DFT-PBE predicts that I substituting for Te in Te (space group P3121) (1 in 27) (remark: doubtful) has a substitution energy of 0.17 eV. DFT (LDA) gives NaBaGa3P4 (space group P-43m) (remark: doubtful: it includes the strain energy of another functional's geometry) a formation energy of -0.05 eV per atom. DFT-r2SCAN predicts that a (11-20)-oriented surface of rhombohedral WSiC2 (space group No. 160) (9.3 Å film) has a density of states within about 0.2 eV of the Fermi level of 0.364 states/eV per atom. DFT-PBE predicts that a neutral Sr interstitial in SrBaNb2O6 (space group Fm-3m) (30-atom cell) has a largest shift of a host atom of 1.251 Å. RPBE+D3 gives a (11-20)-oriented surface of rhombohedral digallium trisulfide (Ga2S3) (space group No. 148) (6.2 Å film) (remark: doubtful: it includes the strain energy of another functional's geometry) a surface energy of 0.17 J/m². revPBE gives a (110)-oriented surface of zircon-type yttrium vanadate (10.1 Å film) an electron affinity of 4.59 eV. DFT-r2SCAN gives a (110)-oriented surface of tetragonal hafnium(IV) silicate (HfSiO4) (space group No. 141) (4.7 Å film) an electron affinity of 3.60 eV. optB86b-vdW gives P substituting for Se in hexagonal MoSSe (space group No. 187) (1 in 8) (remark: doubtful: it includes the strain energy of another functional's geometry) a substitution energy of 1.26 eV. DFT-PBE gives rhombohedral YAg3AuIn (space group No. 160) a density of states within about 0.4 eV of the Fermi level of 0.149 states/eV per atom. SevenNet-0 (machine-learned potential) predicts that C substituting for N in cubic ScIn3N4 (space group No. 215) (1 in 16) has a substitution energy of 2.72 eV. DFT-PBE gives Ba2SrTi3O9 (space group Pm) a formation energy of -3.12 eV per atom. PBE0 gives Sc3InN4 (space group R-3m) a theoretical band gap of 2.42 eV. PET-OMat-S+D3(BJ) (machine-learned potential) predicts that monoclinic Bi2Sc2S3Te3 (space group No. 8) has a bulk modulus of 37 GPa. PBEsol0 gives a neutral vacancy on the Sb sublattice in cubic Al4SbAs3 (space group No. 215) (32-atom cell) (remark: doubtful) a net spin moment of the cell of 0.500 μB and a largest spin moment on one atom of 0.024 μB. DFT-HSE06 predicts that a sheet of BiSbTe3 (space group C2/m) (2 layers) has a theoretical band gap of 0.71 eV. rVV10 gives a 2D sheet of hexagonal PbCdTe2 (space group No. 186) (1 layer) a mean distance to the nearest neighbour of 2.931 Å, a height between the outermost atoms of 5.585 Å and a lattice constant a of 4.566 Å. vdW-DF-cx gives a 2D sheet of α-germanium(II) selenide (1 layer) an ionization potential of 4.58 eV. In the lab, GeSe (orthorhombic layered, Pnma) shows an ionisation energy of 5.48 eV (XPS). BLYP gives a (100)-oriented surface of tetragonal Cu2TlSe2 (space group No. 139) (7.6 Å film) a work function of 4.78 eV. DFT-PBE gives a (100)-oriented surface of monoclinic NbWSi4 (space group No. 12) (16.1 Å film) a work function of 4.27 eV. DFT-r2SCAN gives Li substituting for Pd (site 3 of 3) in Pd4Ni2Ge3 (space group Amm2) (12.5% Li) a density of states within about 0.4 eV of the Fermi level of 0.237 states/eV per atom. DFT (LDA) gives monoclinic Sb3GaSe3STe2 (space group No. 8) (remark: doubtful: it includes the strain energy of another functional's geometry) an energy of mixing from Sb3GaSe4Te2 and Sb3GaS4Te2 in the Cm structure of 4.176 meV/atom. DFT-PBEsol gives a neutral vacancy on the Rb sublattice in tetragonal RbTl2Bi (space group No. 139) (under -0.8% of biaxial strain in the (001) plane, 32-atom cell, from the pure elements) a formation energy of 1.01 eV. LAK gives the (11-20) surface of MgCdSSe (space group R3m) (8.3 Å film) an electron affinity of 3.63 eV. DFT-r2SCAN predicts that a (10-10)-oriented surface of hexagonal W2MoN3 (space group No. 189) (4.3 Å film) (remark: doubtful) has a density of states within about 0.2 eV of the Fermi level of 0.692 states/eV per atom.